DFT results

[DFT-HSE06] CdI2, 2D slab: CBM depth below vacuum = 3.42 eV
[PW91] Fe4CoPtNi2 in P4/mmm, tetragonal: magnetization M = 1.84 μB per atom
[DFT-PBEsol] GeSi4C in P3m1, trigonal, (0001)-plane biaxial strain: -2%: length of lattice vector a = 3.540 angstrom, lattice parameter c = 9.145 angstrom, density ρ = 3.296 g/cm3, average nearest-neighbour interatomic distance = 2.120 angstrom, shortest bond length from Si to its first coordination sphere = 1.904 angstrom, maximum first-shell bond length around silicon = 2.368 angstrom
[DFT-PBE] ZnTe, (001)-plane biaxial strain: -1%: calculated lowest direct band-gap energy E_dir = 1.119 eV [experimental value: unstrained ZnTe (F-43m): band gap 2.26 eV]